Q: What does r2SCAN0 give for Hf7NbO16 [P1]?
A: The calculated band gap is 2.97 eV.

Q: What does r2SCAN+rVV10 give for BiMoO₄ [Cmcm, orthorhombic]?
A: The formation energy is -1.88 eV/atom.

Q: What does the study of adsorption in BEEF-vdW (on RPBE's structures) give for the (110) surface of SrIrGa3 [Cmcm]?
A: The spread of the adsorption energy of H over BEEF-vdW's ensemble is 0.12 eV, the spread of the adsorption energy of S over BEEF-vdW's ensemble is 0.12 eV and the spread of the adsorption energy of H less that of S over BEEF-vdW's ensemble is 0.15 eV.

Task: estimate the DFT-r2SCAN result for Dy₁₁S₁₆ [P2₁2₁2, orthorhombic].
Answer: bulk modulus 70 GPa

Task: estimate the r2SCAN+rVV10 result for Zr₂AuSb₃ [P-4m2, tetragonal] (remark: with most of the surface rearranged).
Answer: mean surface energy of the equilibrium shape 0.654 J/m², share of the equilibrium shape on its main form of face 38 %, flatness of the equilibrium shape 1.34, elongation of the equilibrium shape 1, sphericity of the equilibrium shape 0.93 and formation energy of a 5 nm particle -0.267 eV per atom

Q: What does r2SCAN+rVV10, with faces that a learned potential relaxed and DFT didn't give for Sc5Si6 [Cmmm]?
A: The formation energy of a 5 nm particle, from slabs that a learned potential relaxed and DFT didn't is -0.586 eV per atom.

Q: What does DFT-r2SCAN give for a neutral vacant Cu site (Va_Cu) in α-copper indium selenide (copper chemical potential at its upper limit)?
A: The formation energy is 0.43 eV.

Task: estimate the DFT-r2SCAN result for a GaTi₈N₄(130) slab [I4/m, tetragonal].
Answer: work function 3.60 eV

Q: What does DFT-r2SCAN give for Tc₃Sb₄ [C2/m, monoclinic]?
A: The bulk modulus is 113 GPa.

Task: estimate the DFT-r2SCAN result for a neutral vacant N site (Va_N) in GaAl₇N₈ [Cm, monoclinic] (nitrogen chemical potential at its upper limit).
Answer: formation energy 5.77 eV

Task: estimate the DFT-r2SCAN result for CaY₅In₃ [P6₃/mcm, hexagonal] (remark: the magnetic order is undecided).
Answer: largest atomic moment 0.31 μB, magnetisation 0.08 T, size of the spin polarisation at Fermi level 59 % and lead of parallel spins over the best other order 2 meV per magnetic atom

Q: What does DD-r2SCANH with spin-orbit coupling give for RuGa₂ [Fddd, orthorhombic]?
A: The excess of the least direct gap over the band gap by DD-r2SCANH is 0.88 eV.

Task: estimate the DFT-HSE06 result for LuTa₃O₉ [P2₁/m, monoclinic].
Answer: formation energy -3.12 eV/atom

Q: What does r2SCAN+rVV10 give for Bi16RhGe16Te47 [P1]?
A: The formation energy is -0.17 eV/atom.

Task: estimate the DFT-r2SCAN result for MnFeGa₂ [P4/mmm, tetragonal].
Answer: largest atomic moment 3.35 μB, magnetisation 0.00 T, size of the spin polarisation at Fermi level 0.00 % and lead of parallel spins over the best other order -88 meV per magnetic atom

When CaCuO2 (P4/mmm) is measured, the bulk modulus is 96 GPa.
Task: estimate the r2SCAN+U result for infinite-layer CaCuO₂.
Answer: bulk modulus 136 GPa

Task: estimate the DFT-r2SCAN result for the (001) surface of PoO2 [Pbca].
Answer: surface energy 0.47 J/m2

Q: What does DFT-r2SCAN give for Ag₅GeO₄ [P2₁/c, monoclinic]?
A: The bulk modulus is 92 GPa.

Task: estimate the RPBE result for an In₅Sn₆(011) slab [C2/m, monoclinic].
Answer: surface energy 0.23 J/m2

Q: What does DFT-r2SCAN give for scheelite-type barium tungsten oxide?
A: The depth of the self-trapped hole's level is 2.29 eV and the hole self-trapping energy is 0.597 eV.

Q: What does DFT-r2SCAN give for Co5Ni2 [C2/m]?
A: The bulk modulus is 221 GPa.

Q: What does DFT-r2SCAN give for BaYMg₁₇ [R3m, rhombohedral]?
A: The magnetic moment is 0.00 μB/atom.

Q: What does r2SCAN+rVV10 give for Mg₂Ga₂S₅ [P-3m1, trigonal]?
A: The calculated band gap is 1.81 eV.

Task: estimate the r2SCAN+rVV10 result for manganese bismuth telluride [R-3m, rhombohedral].
Answer: exfoliation energy 18.9 meV/Å²

Q: What does DFT-r2SCAN give for LiAuGa [P-6m2]?
A: The density is 9.31 g/cm³, the energy above competing phases is 56 meV/atom, the cohesive energy is 3.05 eV/atom and the states at Fermi level is 0.38 per eV per atom.

Measurements on Rb2CrO4 (Pnma) find a density of 3.518 g/cm³ (orthorhombic).
Task: estimate the r2SCAN+rVV10 result for dirubidium chromate [Pnma, orthorhombic].
Answer: density 3.80 g/cm³, energy above competing phases -193 meV/atom and cohesive energy 4.59 eV/atom

Q: What does DFT-r2SCAN give for AgTaP₂O₆(P₂O₇) [P2₁2₁2₁, orthorhombic]?
A: The formation energy is -2.29 eV/atom.

Q: What does DFT-r2SCAN give for Sr₈PtSi₂O₁₄ [C2, monoclinic]?
A: The formation energy is -2.94 eV/atom.

Q: What does DFT-r2SCAN give for a Ni₃Zn₄(0001) slab [P6₃/m, hexagonal]?
A: The adsorption energy of OH by r2SCAN is -0.45 eV, the adsorption energy of Cl by r2SCAN is -1.62 eV and the adsorption energy of Cl less that of OH by r2SCAN is -1.174 eV.

Task: estimate the DFT-r2SCAN result for a TiNbAs(112) slab [Pnma, orthorhombic].
Answer: surface energy 1.75 J/m2

Task: estimate the r2SCAN+rVV10 result for ZnGaPbSb₃ [Imm2, orthorhombic].
Answer: volume 31.2 Å³/atom

Q: What does DFT-r2SCAN give for Sc₆Co₁₆Si₇ [Fm-3m, cubic]?
A: The magnetic moment is 0.00 μB/atom.